MnP-type IrSi (space group Pnma) was studied in DFT (r2SCAN), where its atomic volume equals 14.2 Å3/atom. Measurements on IrSi (Pnma) find a volume of 13.99 Å³/atom (diffraction).
CNTa<sub>2</sub>Ti<sub>4</sub> (space group P-3m1) was studied in DFT-LDA, where its atomic volume equals 13.4 Å3/atom.
Within PET-OMAD-S (machine-learned potential), orthorhombic tridymite (O<sub>2</sub>Si) (space group C222<sub>1</sub>) (+1.5% uniaxial strain parallel to [100]) is found to have an atomic volume of 15.7 Å3/atom. As measured, unstrained O2Si (C2221) has a volume of 15.08 Å³/atom (diffraction).
Ba<sub>2</sub>BiNbO<sub>6</sub> (space group P4/mmm) was studied in SevenNet-0 (machine-learned potential), where its atomic volume equals 16.3 Å3/atom.
Cr<sub>2</sub>Mn<sub>2</sub>O<sub>8</sub>Zn (space group Cmce) was studied in PBE+U, where its atomic volume equals 11.6 Å3/atom.
Hg4SSeTe2 (space group P3m1, no. 156) was studied in DFT (PBE), where its atomic volume equals 33.2 Å3/atom.
K2NiF4 (space group I4/mmm) was studied in DFT (PBEsol) (remark: not the ground state), where its atomic volume equals 14.8 Å3/atom. When it is measured, the volume is 15.06 Å³/atom (diffraction).
MgO (space group Fm-3m) (-1.5% uniaxial strain along [111]) was studied in PBEsol+D3(BJ), where its atomic volume equals 9.2 Å3/atom. Measurements on unstrained MgO (Fm-3m) find a volume of 9.34 Å³/atom (296 K, diffraction).